Computed values

Ti8CN3(100) surface in Cmmm, 7.0 Å thick / DFT (PBEsol) / mean nearest-neighbour (NN) spacing: 2.025 angstrom / film thickness measured between the outermost atomic centers: 6.067 angstrom / closest atom–atom distance: 1.980 angstrom
InGaAlSb3 (indium gallium aluminum antimonide) in P3m1, lead dopant on an indium site (PbIn), ε_biaxial = +1%, strain plane (0001) in the ordered-cell basis, doping level 1/4 / DFT (r2SCAN) (remark: doubtful: it includes the strain energy of another functional's geometry) / energy of substitution: 1.00 eV
NiAs-type CrSb(11-20) surface, 4.0 Å thick / DFT (r2SCAN) (remark: doubtful: it includes the strain energy of another functional's geometry) / γ_surf: 0.72 J m⁻²
Na3AsSe3 in P213, phosphorus dopant on an arsenic site (PAs), substitution level 1/4 / AM05 (remark: doubtful: it includes the strain energy of another functional's geometry) / energy of substitution: 0.06 eV
intermetallic Mg3La3TlGa2 in P3, neutral gallium monovacancy (VGa) (next to 3 La and 6 Mg), supercell size: 27 atoms / DFT (PBE) / calculated energy separation between the highest filled and lowest empty states: 0.000 eV
ordered InP0.5As0.5(110) surface in I-42d, 4.3 Å thick / optB88-vdW / ionisation energy: 5.29 eV
argutite (GeO2), (100) face, 6.7 Å thick / PBE+D3(BJ) (remark: doubtful: it includes the strain energy of another functional's geometry) / γ_surf: 1.13 J m⁻²
TiBr3 (titanium bromide), sheet / HSEsol / largest single-site spin moment (m_max): 0.849 μB
MgHgSeTe(11-20) surface in R3m, 6.7 Å thick / DFT (PBE) (remark: doubtful: it includes the strain energy of another functional's geometry) / γ_surf: 0.28 J m⁻²
orthorhombic BaI2(010) surface, 8.2 Å thick / HSE06@PBE / electron affinity (EA): 2.65 eV
intermetallic RuRh(11-20) surface in R-3m, 6.7 Å thick / DFT (PBE) / mean nearest-neighbour (NN) spacing: 2.572 angstrom / film thickness measured between the outermost atomic centers: 5.212 angstrom / closest atom–atom distance: 2.517 angstrom
Fe7NiB4 (iron nickel boride) in Amm2 / DFT (LDA) (remark: doubtful: it includes the strain energy of another functional's geometry) / Ni2B–Fe2B mixing energy (I4/mcm endmembers as reference): 18.21 meV per atom
TaVCN in Cm / DFT (PBEsol) / V/N: 9.9 Å^3/atom
WSeS in C2/m, antimony dopant on a selenium site (SbSe) (site 1 of 2), substitution level 1/8 / hybrid DFT (HSE06) (remark: doubtful) / total spin magnetic moment of the cell: 0.000 μB / largest single-site spin moment (m_max): 0.000 μB
CdZn5Se3Te3 in P3m1, bromine dopant on a selenium site (BrSe) (site 1 of 3), substitution level 1/9 / DFT (PBEsol) / cell parameter a: 4.217 angstrom / c-axis lattice parameter: 20.70 angstrom / ⟨dNN⟩ (dopant site, 4-fold coordination): 2.726 angstrom / relative change in mean atomic volume: 2.092 %
Zr3WRu2Si3 in Amm2 / DFT (PBE) (remark: without LO-TO splitting) / ω_max(Γ): 401 cm⁻¹
W, (001) film, ≈8 Å thick, W → In substitution at the outermost W sites / RPBE / D(E) averaged from about 0.2 eV below to about 0.2 eV above EF: 0.557 states/eV per atom
Ta5NbC3 (tantalum niobium carbide) in Cm / DFT (r2SCAN) / D(E) averaged from about 0.4 eV below to about 0.4 eV above EF: 0.258 states/eV per atom
Li6Sb2Se3S3 in P1 / WC (remark: doubtful: it includes the strain energy of another functional's geometry) / E_f: -0.89 eV/atom
intermetallic RbSrAu10 in P6/mmm / SevenNet-0 (machine-learned potential) / bulk modulus: 77 GPa
InAl2P3 in Cm / hybrid DFT (HSE06) / calculated widest gap in the density of states around EF: 2.651 eV / calculated energy separation between the highest filled and lowest empty states: 2.651 eV
Sr2TiRuO6 (strontium titanium ruthenium oxide) in P4/mmm / DFT (PBE) / D(E) averaged from about 0.4 eV below to about 0.4 eV above EF: 0.375 states/eV per atom
Hg8S3Se3Te2 in P3m1, neutral mercury monovacancy (VHg) (site 8 of 8), 48-atom simulation cell, with respect to the elemental phases / DFT (LDA) / ΔEf: 1.66 eV
geikielite (MgTiO3) in R-3 / DFT (LDA) (remark: doubtful: it includes the strain energy of another functional's geometry) / E_f: -3.24 eV/atom [lab value: formation enthalpy = -1570 kJ/mol (298 K, Kubaschewski's thermochemical tables)]